With rev-vdW-DF2, we obtain for a sheet of GeSc2Se2Te2 (+0.5% biaxial strain in its plane) a calculated energy gap of 0.00 eV.
Calculations on Cu$_2$In$_2$S$_3$Se (space group C2) (-1% biaxial strain in the (001) plane) with PBE+D3 (remark: doubtful: the gap is so narrow that the bands may be crossed or inverted) yield a calculated energy gap of 0.04 eV. Measurements on CuInSe0.5S1.5 (alloy, I-42d) find a band gap of 1.33 eV (film, 295 K, optical transmission).
Calculations on MoSSe (space group P3m1) (+3% biaxial strain in the (0001) plane) with r²SCAN yield a calculated energy gap of 0.23 eV. In experiments on MoSSe (P3m1), the optical gap is 1.68 eV (film, 1 layer, photoluminescence).
Calculations on aluminum tantalate (AlTaO$_4$) (space group I$\bar{4}$m2) with RPBE yield a calculated energy gap of 2.44 eV.
With PBEsol, we obtain for BiRuO$_3$ (space group R3c) (+1.5% biaxial strain in the (0001) plane) a calculated energy gap of 0.00 eV.
Calculations on Heusler Rh$_2$CuSn (space group Fm$\bar{3}$m) (+3.6% biaxial strain in the (001) plane, other dimensions held) with r²SCAN yield a calculated energy gap of 0.00 eV.
With PBE, we obtain for YPd$_3$Ge (space group P4mm) a calculated energy gap of 0.00 eV.
Calculations on zirconium tetrachloride (ZrCl$_4$) (space group P2/c) (at 3 GPa) with PBE+D2 yield a calculated energy gap of 3.18 eV.
Calculations on moissanite-6H (silicon carbide) (started as P63mc (form 1)) with PBE yield a calculated energy gap of 2.10 eV. In experiments on it, the band gap is 3.0 eV (6H, 300 K).
With PBE, we obtain for Nb2Se5 (space group P2/m) a calculated energy gap of 0.00 eV.
Calculations on In$_2$GaAlO$_6$ (space group P$\bar{6}$m2) (-2.25% biaxial strain in the (0001) plane, other dimensions held) with PBE yield a calculated energy gap of 1.94 eV.
With GW (G0W0 from PBE), we obtain for Cd$_3$SeTe$_2$ (space group P3m1) a calculated energy gap of 0.99 eV.